First-principles data

## strontium chloride (SrCl2) (No. 194)
AM05 results
calculated min. direct gap: 3.663 eV
experiment: SrCl2 (Fm-3m): band gap = 7.5 eV (Cl K and L2)

## anatase (titanium dioxide), ε = -1.5% along [100], all other strain components zero
HSE06 results
calculated min. direct gap: 4.110 eV
median of the optical transition energies: 8.166 eV
total energy per atom referenced to zero strain: 3.420 meV/atom
uniaxial tensile stress (negative in compression): -5.999 GPa
experiment: unstrained TiO2 (anatase, I41/amd): smallest direct gap = 3.98 eV (experiment quoted from earlier work)

## GaInB2As4 (No. 1)
WC results
calculated min. direct gap: 0.356 eV

## C2H2Cl4 (No. 14)
DD-r2SCANH results
calculated min. direct gap: 8.840 eV

## TiPdPb (F-43m)
GW (G0W0 from LDA) results
calculated min. direct gap: 1.265 eV

## C6H9BF3NO (No. 14)
r2SCAN+D3(BJ) results
calculated min. direct gap: 4.121 eV

## C14H8Se2 (P21/c)
DD-r2SCANH results
calculated min. direct gap: 4.208 eV

## C7H3IN4 (P21), at 1.5 GPa
HSE06+D3(BJ) results
calculated min. direct gap: 3.546 eV
hole effective mass (harmonic mean over directions): 1.450 mₑ

## CdMgTe2 (No. 38)
revM11 results
calculated min. direct gap: 6.282 eV
median of the optical transition energies: 9.764 eV

## NaGaGeSe4 (I-4)
r2SCANh results
calculated min. direct gap: 3.166 eV

## magnesium boron nitride (Mg3BN3) (No. 123), uniaxial strain ∥ [001]: +0.5%
GW (G0W0 from HSE06) results
calculated min. direct gap: 2.329 eV

## V2Se5 (No. 59)
HSE06+D3(BJ) results
calculated min. direct gap: 1.117 eV
hole effective mass (harmonic mean over directions): 0.755 mₑ

## HfGa2BaO6 (No. 123)
mBJ results
calculated min. direct gap: 3.693 eV

## C7H4BrNO (No. 4), under an applied pressure of 2 GPa
HSE06+D3 results
calculated min. direct gap: 3.559 eV

## ScBiTe3 (P-1)
HSE06 results
calculated min. direct gap: 1.635 eV

## C10H2I2O2S2 (P21/c), at 4.5 GPa
r2SCAN+D4 results
calculated min. direct gap: 0.539 eV

## PtTiSr2O6 (No. 225)
sX-LDA results
calculated min. direct gap: 2.671 eV
median of the optical transition energies: 7.196 eV

## Pb2SnZnS4 (Pm), at 8 GPa
r2SCANh results
calculated min. direct gap: 1.835 eV

## C50H60N4S2 (No. 2)
PBE0 results
calculated min. direct gap: 1.681 eV

## Ge2H6O2Se (No. 63), in the unit cell of Ge2H6O2S
rVV10 results
calculated min. direct gap: 2.047 eV

## Rb2TlCl5 (I4mm), on the lattice of Cs2TlCl5
B3PW91 results
calculated min. direct gap: 4.026 eV
median of the optical transition energies: 10.63 eV

## GaAlN2 (No. 156)
GW (G0W0 from PBE) results
calculated min. direct gap: 4.307 eV

## C8H16N2O8S2 (P-1), -1% uniaxial strain along [001]
HSE06+D3 results
calculated min. direct gap: 4.817 eV

## 2H-tungsten ditelluride
rev-vdW-DF2 results
calculated min. direct gap: 1.001 eV